Calculated properties

Within PBEsol, zinc-blende SiGe is found to have an atomic volume of 21 Å³ per atom.
Within MACE-MPA-0 (machine-learned potential), Nb5N6 (space group P63/mcm, hexagonal) (biaxial ε∥ = -3%, (0001) plane) is found to have an atomic volume of 11 Å³ per atom. Experimentally, unstrained Nb5N6 (P63/mcm) has a volume of 11.02 Å³/atom (diffraction).
Within PBE, zinc-blende ZnS (space group F-43m) (remark: without LO-TO splitting) is found to have a top zone-centre optical mode of 263 cm^-1. Experiment gives it a highest zone-centre phonon of 277 cm⁻¹ (Raman scattering at room temperature).
CuAu-ordered Ga2PAs (space group P-4m2, tetragonal) was studied in PBE, where its G_VRH equals 45.93 GPa, its modulus of elasticity (Hill average) equals 112.7 GPa, its single-crystal elastic constant C11 equals 138.1 GPa, its single-crystal elastic constant C12 equals 21.12 GPa and its single-crystal elastic constant C13 equals 46.66 GPa.
Within LDA, zinc-blende HfC is found to have a calculated band gap of 0.2 eV.
Li4Nb3Mn3Te2O16 (space group Cm, monoclinic) (uniaxial strain ∥ [010]: -2.4%) was studied in PBE (remark: not the ground state), where its atomic volume equals 12 Å³ per atom.
Within PBE, NbTaSi2 (space group Pmm2) is found to have a calculated band gap of 0.0 eV.
CoNiSi2 (space group P21, monoclinic) (uniaxial strain ∥ [001]: +2%) was studied in MACE-MPA-0 (machine-learned potential), where its atomic volume equals 11 Å³ per atom.